Calculated properties

Formula  Symmetry  Case  measured  Method  Average volume per atom [Å3/atom]
B1 AlN  -  [111] axis strained uniaxially by -0.8%  unstrained AlN (P63mc): volume 10.43 Å³/atom (diffraction)  MEAM (force field)  8.5
Ba2Te2SeS  P1, No. 1  biaxially strained by +1.2% in the (001) plane  -  HSE06  37.4
HgZn5S4Te2  Cm  -  -  HSE06  23.8
K2FeGeTe4  I-42m, No. 121  -  -  r²SCAN  32.9
PdSnSe4  C2/m, No. 12  -  -  rev-vdW-DF2  24.0
GaAl2B2Sb5  R3m  -  -  HSE06  24.5
YCuSe2  R-3m  -  -  LDA  27.2
TiPSe  Immm, No. 71  -  -  MS0  16.6
PdAg2  P-3m1, No. 164  -  -  LDA  15.3
wurtzite BeSe  P63mc, No. 186  biaxially strained by +3% in the (11-20) plane  -  mBEEF  17.9
BaVNiSb2  I-4m2, No. 119  -  -  r2SCAN+rVV10  25.0
NaAl2S3I  Cm, No. 8  biaxially strained by -2.25% in the (001) plane  -  MACE-MPA-0 (machine-learned potential)  26.1
CuSnS3  R-3, No. 148  [0001] axis strained uniaxially by -0.75%  -  rVV10  21.5
ordered Al0.75In0.25O  Amm2, No. 38  -  -  r²SCAN  14.0
Ga4PAsSb2  Pmm2, No. 25  [010] axis strained uniaxially by +1.5%  -  AM05  25.6
CdZn2S3  Imm2  -  -  r²SCAN  21.3
Al2Ga2As3Sb  Amm2  -  -  WC  24.4
Sn3Pb2Si3  Amm2  at 1 GPa  -  r2SCAN+rVV10+SOC  29.3
Hf2TaC3  P-3m1, No. 164  -  -  GGA-PBEsol  11.7
Ga3AlSb3As  Pm, No. 6  -  -  MACE-MPA-0 (machine-learned potential)  28.3
Sn  C2/m, No. 12  -  Sn (I41/amd): volume 27.05 Å³/atom (diffraction)  HSE06  36.6
TiZrMoSi6  P2  -  -  MACE-MPA-0 (machine-learned potential)  14.7
cooperite (PtS)  -  biaxially strained by -1.6% in the (110) plane  unstrained PtS (P42/mmc): volume 18.36 Å³/atom (diffraction)  r²SCAN  18.6
Ir5Ru  P4/mmm, No. 123  -  -  LDA  13.6
TaAl  P-6m2, No. 187  -  -  SG4  16.9
BaVO2H  P4/mmm, No. 123  -  -  HSE06  12.5
ordered Rb0.2Cs0.8F  C2/m, No. 12  -  -  HSE06  26.9
PdAs2  Pnnm, No. 58  -  PdAs2 (Pa-3): volume 17.87 Å³/atom (diffraction)  GGA-PBEsol  18.5
YCo2P2  I4/mmm, No. 139  -  -  r²SCAN  13.8
ScPd6Sb  P4/mmm, No. 123  -  -  optB88-vdW  16.3
In2Ga2S3Se  R3m  -  -  r2SCAN+D3(BJ)  24.7
ZnSnSSe  P2/m, No. 10  -  -  GGA-PBEsol  20.9